DFT results

ErAgW2O8 (C2/m)
functional: PBEsol
a-axis lattice constant: 9.813 Å
unit-cell parameter b: 10.69 Å
cell parameter along the c axis: 7.141 Å
conventional unit cell angle β: 127.3 °
observed: a = 9.86, b = 10.67, c = 7.2 Å (diffraction, on the paper's own axes)

LaBi2AlO6 (R3), strontium-on-lanthanum substitution, site fraction 1/4
functional: PBEsol
net spin magnetic moment per cell: 1 μB
largest on-site spin moment: 0.130 μB

Pb2SnS2Se (P-3m1), (11-20) surface, 8.4 Å film
functional: HISS
EA: 3.25 eV

TlCdBr3 (Pnma), (0 0 1) slab, 15.2 Å thin film
functional: WC
EA: 3.40 eV

LaAuSTe (R-3m)
functional: HSE06+D3(BJ)
remark: doubtful
calculated bandgap energy: 0.21 eV

La3Fe2B2N3 (I4/mmm), (100) surface, 3.6 Å film
functional: LDA
net spin moment: 0.50 μB/atom

SrLaTi2O6 (I-42m), neutral missing lanthanum atom, periodic cell with 40 atoms
functional: v2-sregTM
remark: doubtful: the average over energy may be far from the value at the Fermi level itself, and can even change the other way
average DOS within approximately ±0.4 eV of the Fermi level: 0.179 states/eV per atom

MgPd14Sb (P4/mmm), Pt substituting for Pd (site 1 of 5), 1 in 28
functional: PBEsol
average DOS within approximately ±0.4 eV of the Fermi level: 1.170 states/eV per atom

Ca2Ag4Al5 (Fmmm), tin-on-aluminum substitution (site 3 of 3), site fraction 1/15
functional: r2SCAN
average DOS within approximately ±0.4 eV of the Fermi level: 0.300 states/eV per atom

Nb10Si7 (P-31m), Zn substituting for Si (6-fold site), 1 in 14
functional: PBEsol
substitution energy E_sub: 1.57 eV

Pt12Pd3Ga (P4/mmm), neutral palladium-on-platinum antisite (site 3 of 5), 32-atom cell, chemical potentials of the pure elements
functional: r2SCAN
formation energy: -0.01 eV

LiCaSb (Pnma), (0 0 1) slab, 16.4 Å thin film
functional: HSE12
calculated lowest direct band-gap energy E_dir: 1.354 eV

Nb2S (C2/m), (100) surface, 13.6 Å film
functional: r2SCAN+SOC
average DOS within approximately ±0.2 eV of the Fermi level: 0.494 states/eV per atom

SrCu3 (P63/mmc)
functional: HISS
calculated bandgap energy: 0.00 eV

Ti2TaC2N (P-3m1), (10-10) slab, 5.3 Å thin film
functional: N12
average DOS within approximately ±0.2 eV of the Fermi level: 0.530 states/eV per atom

ScBiO3 (Pnma), (1 0 0) slab, 11.7 Å thin film
functional: HSE06
EA: 2.75 eV

YPd2Sn (P63/mmc), (10-10) slab, 3.9 Å thin film
functional: PBEsol
surface formation energy: 1.68 J/m²

Sc2IrAl (P4/mmm), (110) surface, 7.0 Å film
functional: r2SCAN
E_vac − EF: 4.08 eV

Ca2AgZn2P3 (P63/mmc), germanium-on-phosphorus substitution (4-fold site), site fraction 1/18
functional: HSE06
calculated largest energy gap near the Fermi level: 0.272 eV
calculated gap between the highest occupied and lowest unoccupied levels: 0.000 eV

In4BN2As3 (Cm)
functional: SevenNet-0 (machine-learned potential)
volume: 20.9 Å³ per atom

Mn3ZnC2 (P63/mmc), neutral carbon-on-zinc antisite, periodic cell with 48 atoms
functional: LDA
average DOS within approximately ±0.4 eV of the Fermi level: 0.686 states/eV per atom
near-EF spin polarization: -7.34 %
net spin magnetic moment per cell: 38.12 μB
largest on-site spin moment: 1.938 μB

Ti2Pt3Ni3 (Pmmm), neutral Ti-on-Pt antisite (next to 6 Ni, 2 Pt and 4 Ti), 32-atom cell
functional: vdW-DF2
average DOS within approximately ±0.4 eV of the Fermi level: 0.615 states/eV per atom
near-EF spin polarization: 0.72 %
net spin magnetic moment per cell: 0.903 μB
largest on-site spin moment: 0.369 μB

BaSr2Ag6 (P6/mmm), zinc-on-silver substitution, site fraction 1/18
functional: PBEsol
substitution energy E_sub: 0.01 eV

D019 Ti3Sn (P63/mmc)
functional: HSEsol+SOC
average DOS within approximately ±0.4 eV of the Fermi level: 0.785 states/eV per atom

RbBaHgBi (F-43m), (1 1 0) slab, 11.9 Å thin film
functional: HSE06
calculated bandgap energy: 1.09 eV

ZnV2O4 (R3m)
functional: r2SCAN+D3(BJ)-ATM
largest on-site spin moment: 1.642 μB
observed: ZnV2O4 (Fd-3m): ordered moment 0.65 μB (for V, in the slightly tetragonal phase below 51 K, at 1.8 K, by neutron diffraction, on a powder)

Ni5AsTe2 (I4/mmm), sheet, 3 layers
functional: r2SCAN+rVV10
average DOS within approximately ±0.2 eV of the Fermi level: 0.682 states/eV per atom

orthorhombic CaZrO3
functional: vdW-DF2
calculated bandgap energy: 4.09 eV

PdAu2Al6 (C2/m), neutral Al vacancy (next to 6 Al, 2 Au and 2 Pd), 45-atom cell, from the pure elements
functional: r2SCAN
formation energy: 2.13 eV

PbFCl-type BaHCl
functional: r2SCAN
volume: 23.3 Å³ per atom
observed: volume 23.29 Å³/atom (diffraction)

ScPt2Zn2Ga2 (R-3m), (0001) slab, 6.9 Å thin film
functional: r2SCAN+SOC
average DOS within approximately ±0.2 eV of the Fermi level: 0.486 states/eV per atom

YScAu2Ga2 (P-3m1), (11-20) surface, 8.8 Å film
functional: optB86b-vdW
E_vac − EF: 4.45 eV